Au2 Mn1 Pd9 (P4/mmm, #123) was studied in BEEF-vdW, where its net magnetic moment μ equals 0.47 μB/atom.
Mn1 Pd11 (Immm, #71) (spins ferromagnetic) was studied in DFT-r2SCAN, where its net magnetic moment μ equals 0.67 μB/atom.
Within DFT-r2SCAN, Co2 Ni2 Pt3 (R3m, #160) is found to have a net magnetic moment μ of 0.90 μB/atom.
Within BEEF-vdW, Br1 Cl5 Cs2 K1 Mo1 (I4mm, #107) is found to have a net magnetic moment μ of 0.30 μB/atom.
Within DFT-r2SCAN, Co1 Ga1 U1 (P-62m, #189) (+1.6% biaxial strain in the (0001) plane) (remark: doubtful) is found to have a net magnetic moment μ of 0.52 μB/atom. Experimentally, unstrained Co1 Ga1 U1 (P-62m) has a saturation moment per atom of 0.1867 μB (1.8 K, spontaneous magnetisation along c).
Within revTPSS, As3 Fe1 La2 Rh4 (P-4m2, #115) is found to have a net magnetic moment μ of 0.30 μB/atom.
O5 V4 (I4/m, #87) was studied in DFT-PBEsol, where its net magnetic moment μ equals 0.49 μB/atom.
Within DFT-PBEsol, Hg2CuTi-type Mn$_{2}$CoGe (+3.6% uniaxial strain along [110], other dimensions held) (remark: doubtful) is found to have a net magnetic moment μ of 0.75 μB/atom. When unstrained Mn2CoGe (F-43m) is measured, the saturation moment per atom is 0.7475 μB (polycrystal, 5 K, SQUID).
Within DFT-PBEsol, Co3 Mn1 (P-6m2, #187) (on the lattice of WCo3) is found to have a net magnetic moment μ of 2.00 μB/atom. Experimentally, unstrained Co0.75Mn0.25 (alloy, Fm-3m) has a saturation moment per atom of 0.5 μB (magnetisation).
Mn3 Se6 V1 (R-3, #148) was studied in DFT-HSE06, where its net magnetic moment μ equals 1.40 μB/atom.
Within HISS, Cu3 Ti2 (I4/mmm, #139) (+0.75% shear strain between [001] and [100]) is found to have a net magnetic moment μ of 0.39 μB/atom.
Within rev-vdW-DF2, Ag2 Br6 Ru1 (R-3, #148) is found to have a net magnetic moment μ of 0.20 μB/atom.